Simulation summary

half-Heusler HfNiSi was studied in LDA, where its orientationally averaged effective hole mass (harmonic average) equals 0.735 m₀.
HgSe₆Zn₅ in No. 6 (-1% biaxial strain in the (001) plane) was studied in LDA, where its mean atomic volume equals 22 A^3/atom.
Within WC, AlGa₃P₄ in No. 156 (+1% uniaxial strain along [0001]) is found to have an effective mass of electrons of 0.28 m₀.
Within LDA, BeO₂Zn in No. 156 (-0.5% uniaxial strain along [1-100]) is found to have a computed energy gap of 2.1 eV.
MoNi3 in Pmmn (+0.75% shear strain between [010] and [001]) was studied in PBE, where its D(E) averaged from about 0.2 eV below to about 0.2 eV above EF equals 0.786 states/eV per atom.
CrMoN₂ in No. 25 (-1% biaxial strain in the (001) plane) was studied in PBE, where its mean atomic volume equals 9 A^3/atom.
BiSb₅Te₆ in No. 156 (+2.4% biaxial strain in the (0001) plane) was studied in optB88-vdW, where its computed energy gap equals 0.0 eV.
Within PBE+D3(BJ), AlB6As7 in Fmm2 is found to have a theoretical density of 3.932 g cm⁻³, a mean NN distance of 1.973 Å, a lattice constant a of 7.117 Å, a b-axis length of 24.49 Å, a c-axis lattice parameter of 5.973 Å and an average distance from the As site to its first coordination shell of 1.962 Å.
Experiment gives SZn (P63mc) a volume of 19.81 Å³/atom (diffraction). wurtzite SZn in No. 186 (started as wurtzite) was studied in Stillinger-Weber (force field), where its mean atomic volume equals 20 A^3/atom.
When Cd2Sb2Sr (P-3m1) is measured, the volume is 30.04 Å³/atom (diffraction). Within SevenNet-l3i5 (machine-learned potential), Cd₂Sb₂Sr in No. 164 is found to have a mean atomic volume of 32 A^3/atom.
Within HSEsol, CrHf4NbN6 in P-3m1 (+1.2% uniaxial strain along [0001]) is found to have a largest local spin magnetic moment μ_spin of 2.418 μB.
Within PBE+D4, AlAs₃Ga₄P₂ in No. 160 is found to have a mean atomic volume of 22 A^3/atom.
Within PBE, CuTa in No. 221 (started as CsCl type) is found to have a bulk modulus B0 of 187 GPa.
Within LDA, S₃SeSn₂ in No. 8 (Cm order with 42% unlike pairs) is found to have a formation energy per atom of -0.5 eV/atom.
Pr2CdTiO6 in Fm-3m was studied in HSE06, where its net magnetization equals 0.4 μ_B/atom.
AlAs₃Ga₂ in No. 44 was studied in GFN1-xTB (tight binding), where its mean atomic volume equals 23 A^3/atom.